First-principles data

## tetragonal indium telluride In₂Te₃ in I4₁md
AK13 results
computed lowest direct bandgap: 2.129 eV
measured: In2Te3 (F-43m): smallest direct gap = 1.14 eV (298 K)

## AgLi2LaP2 in P-3m1, on the lattice of NaLi2LaP2
GW (G₀W₀@PBE) results
computed lowest direct bandgap: 0.705 eV

## orthorhombic Ge₂ZrTiO₈ in Imm2
hybrid DFT (HSE06) results
computed lowest direct bandgap: 3.435 eV

## trigonal Ga₂AlP₂Sb in P3m1, at 6 GPa
PBEsol+D3 results
remark: doubtful: the gap is so narrow that the bands may be crossed or inverted
computed lowest direct bandgap: 0.100 eV

## cubic strontium titanium oxide Sr₆TiO₈ in Fm3̄m
DFT (LDA) results
computed lowest direct bandgap: 3.231 eV

## tetragonal MgBeGe₂P₄ in I4̄
DFT (r2SCAN) results
computed lowest direct bandgap: 1.621 eV

## rhombohedral ordered Ge₀.₇₅Si₀.₂₅ in R3m
evGW0@r²SCAN results
computed lowest direct bandgap: 1.250 eV

## stannite-type Cu₂CdSnSe₄, -3.6% biaxial strain in the (100) plane, other dimensions held
TPSSh results
computed lowest direct bandgap: 0.439 eV
measured: unstrained Cu2CdSnSe4 (I-42m): band gap = 0.89 eV

## hexagonal CsSrCO₃F in P6̄m2
DFT-PBEsol results
computed lowest direct bandgap: 4.385 eV

## orthorhombic MgSiPAs in I2₁2₁2₁
CAM-B3LYP results
computed lowest direct bandgap: 4.603 eV

## GeHfN2O in Cm
DFT (r2SCAN) results
computed lowest direct bandgap: 2.691 eV

## Sr2PbO4-type Cd₂SnO₄
DD-r²SCANH results
computed lowest direct bandgap: 2.865 eV